{"compound": "2H-gallium(III) arsenide", "system": "-1.6% axial strain in the [1-100] direction", "method": "Tersoff (force field)", "remark": "without LO-TO splitting", "ω_max(Γ) [cm^-1]": 353, "expt.": "GaAs (P63mc): highest zone-centre phonon 267 cm⁻¹ (nanostructure, Raman scattering at room temperature)"}
{"compound": "AuNiSn₂", "space_group": "R3", "method": "PET-OMat-S (machine-learned potential)", "volume per atom [Å³ per atom]": 20.4}
{"compound": "MnFePtNi", "space_group": "P4mm", "method": "DFT (PBEsol)", "lattice constant a [angstrom]": 2.678, "unit-cell edge length c [angstrom]": 7.045, "D_calc [g/cc]": 11.98, "⟨dNN⟩ [angstrom]": 2.535}
{"compound": "TiTa2NbO8", "space_group": "Cmmm", "method": "DFT (PBEsol)", "electronic density of states near the Fermi level (within about 0.4 eV) [states/eV per atom]": 0.540}
{"compound": "CuAu-ordered Ga₀.₅Al₀.₅As", "space_group": "P-4m2", "method": "DFT (PBE)", "lowest Γ-point phonon frequency excluding acoustic modes (imaginary reported as negative) [cm^-1]": 86.28}
{"compound": "ordered Mg₀.₅Hg₀.₅Se", "space_group": "P3m1", "method": "AM05", "theoretical smallest direct gap [eV]": 0.302}
{"compound": "VNb2TaC4", "space_group": "R3m", "system": "+1.5% uniaxial strain along [0001]", "method": "DFT (PBE)", "electronic density of states near the Fermi level (within about 0.2 eV) [states/eV per atom]": 0.411, "strain energy [meV/atom]": 3.179, "tension-positive uniaxial stress [GPa]": 6.508}
{"compound": "SrAl₂HfO₆", "space_group": "P4/mmm", "system": "at 1.5 GPa", "method": "DFT (PBE)", "volume per atom [Å³ per atom]": 10.2}
{"compound": "Ta₂W₃C₂N₃", "space_group": "P3m1", "method": "DFT (PBEsol)", "enthalpy of formation [eV atom⁻¹]": -0.70}
{"compound": "SnHfO3", "space_group": "R-3", "system": "-3% biaxial strain in the (0001) plane", "method": "HSE06 hybrid DFT", "theoretical VBM–CBM gap [eV]": 2.69}
{"compound": "HfSn₃O₈", "space_group": "Immm", "method": "r2SCAN meta-GGA", "volume per atom [Å³ per atom]": 12.2}
{"compound": "Cs₂PtAuH₆", "space_group": "Fm-3m", "method": "PW91", "enthalpy of formation [eV atom⁻¹]": -0.29}
{"compound": "h-boron nitride", "system": "(0001) biaxial strain, ε∥ = +1.5%, ε⊥ = 0", "method": "rev-vdW-DF2", "strain energy [meV/atom]": 12.81, "average in-plane normal stress (+ tensile, − compressive) [GPa]": 15.10}
{"compound": "GaAlNP", "space_group": "R3m", "system": "at 8 GPa", "method": "DFT (PBE)", "lattice constant a [angstrom]": 3.457, "unit-cell edge length c [angstrom]": 17.25, "D_calc [g/cc]": 3.953, "⟨dNN⟩ [angstrom]": 2.012, "shortest Ga–X distance (X in the first shell) [angstrom]": 2.075, "longest Ga–neighbour distance in the first coordination sphere [angstrom]": 2.301}
{"compound": "NbWMo₂Se₈", "space_group": "Imm2", "method": "GFN1-xTB (tight binding)", "volume per atom [Å³ per atom]": 18.9}
{"compound": "ordered Sc₀.₈In₀.₂N", "space_group": "C2/m", "method": "mBJ", "theoretical smallest direct gap [eV]": 2.112}
{"compound": "Co₃Cu₃Cd₂N₂", "space_group": "P-4m2", "system": "under biaxial strain of +1.6% in the (001) plane", "method": "r2SCAN meta-GGA", "magnetic moment per atom [μ_B/atom]": 0.30}
{"compound": "Cs4GaNbBr12", "space_group": "R-3m", "method": "optB88-vdW", "volume per atom [Å³ per atom]": 34.5}
{"compound": "AgH4AsO4", "space_group": "P2/m", "method": "PBE+D3(BJ)", "average electron effective mass [m_0]": 0.66}
{"compound": "TiVSi₂", "space_group": "R-3m", "method": "PET-MAD-S 1.6 (machine-learned potential)", "lowest Γ-point phonon frequency excluding acoustic modes (imaginary reported as negative) [cm^-1]": 231.0}
{"compound": "Cs5SeCl3", "space_group": "P-62m", "method": "MACE-MPA-0+D3(BJ) (machine-learned potential)", "lowest Γ-point phonon frequency excluding acoustic modes (imaginary reported as negative) [cm^-1]": -28.75}
{"compound": "W₃Ta₄", "space_group": "R-3m", "method": "AM05", "remark": "doubtful: it includes the strain energy of another functional's geometry", "enthalpy of formation [eV atom⁻¹]": 0.34}
{"compound": "gamma-gallium(II) selenide", "system": "under biaxial strain of -1.2% in the (0001) plane", "method": "PET-OMAD-S+D3(BJ) (machine-learned potential)", "remark": "without LO-TO splitting", "ω_max(Γ) [cm^-1]": 312, "expt.": "unstrained GaSe (γ, R3m): highest zone-centre phonon 307.4 cm⁻¹ (single crystal, 298 K, A1 mode, Raman scattering)"}
{"compound": "HfSnGe₂O₈", "space_group": "Cmm2", "system": "under biaxial strain of +1.2% in the (010) plane", "method": "SevenNet-l3i5 (machine-learned potential)", "strain energy [meV/atom]": 5.163, "average in-plane normal stress (+ tensile, − compressive) [GPa]": 5.994}